DFT results

| Compound | Space group | Case | Functional | Electron work function [eV] | expt. |
|---|---|---|---|---|---|
| CaPt$_4$Ga$_2$(211) slab | P4$_2$/mnm, #136 | - | r2SCAN meta-GGA | 4.41 | - |
| LaRh$_3$Ga$_2$(21-30) slab | P6/mmm, #191 | - | r2SCAN meta-GGA | 3.47 | - |
| K3As2Te4 | C2/c | (100) surface | r2SCAN meta-GGA | 3.92 | - |
| Ti2MoPb | P4/mmm | (001) surface | r²SCAN+rVV10 | 4.45 | - |
| Th5CSb3 | P63/mcm | (21-30) surface | r2SCAN meta-GGA | 3.61 | - |
| TaNb3 | Fm-3m | (111) surface | r2SCAN meta-GGA | 3.83 | - |
| In$_3$Se$_2$S$_2$(40-1) slab | C2/m, #12 | - | r2SCAN meta-GGA | 4.34 | - |
| YAgBi$_2$(102) slab | P4/nmm, #129 | - | r2SCAN meta-GGA | 4.06 | - |
| GaHf$_3$N$_2$(10-12) slab | P6$_3$/mmc, #194 | - | r2SCAN meta-GGA | 3.49 | - |
| La$_5$Sn$_2$Ge(100) slab | Pbam, #55 | - | r²SCAN+rVV10 | 2.76 | - |
| Y$_4$N$_3$(201) slab | C2/m, #12 | - | r2SCAN meta-GGA | 2.81 | - |
| La$_5$AgTe$_4$(101) slab | C2/m, #12 | - | r2SCAN meta-GGA | 2.94 | - |
| monoclinic VTe2 | C2/m | (20-1) surface | r²SCAN+rVV10 | 5.18 | VTe2 (P-3m1): work function 4.7 eV (film, 1 layer, (001) face, 300 K, synchrotron photoemission) |
| ZrRhSi(013) slab | Pnma, #62 | - | r2SCAN meta-GGA | 4.13 | - |
| Fe$_2$Co(010) slab | Cmcm, #63 | - | r2SCAN meta-GGA | 4.95 | - |
| rhodium dihydride(111) slab | Fm-3m, #225 | - | r2SCAN meta-GGA | 5.30 | - |
| Y$_2$Hf$_2$N$_3$(31-1) slab | C2/m, #12 | - | r²SCAN+rVV10 | 3.14 | - |
| ThFe$_2$SiC(131) slab | Cmcm, #63 | - | r2SCAN meta-GGA | 3.54 | - |
| divanadium carbide(0001) slab | P-3m1, #164 | - | DFT (PBEsol) | 4.75 | - |
| Hf$_2$In$_4$Ga(210) slab | P4/mbm, #127 | - | r2SCAN meta-GGA | 4.18 | - |
| B20 cobalt monosilicide(210) slab | - | no spin | r2SCAN meta-GGA | 4.89 | CoSi (P213): work function 4.87 eV (polycrystal) |
| Mn5Fe3 | Cmmm | (221) surface | r2SCAN meta-GGA | 4.65 | - |
| Ti$_2$Ge(11-20) slab | P6$_3$/mmc, #194 | - | r2SCAN meta-GGA | 4.19 | - |
| Mo2RuB2 | Pnnm | (031) surface | r2SCAN meta-GGA | 4.78 | - |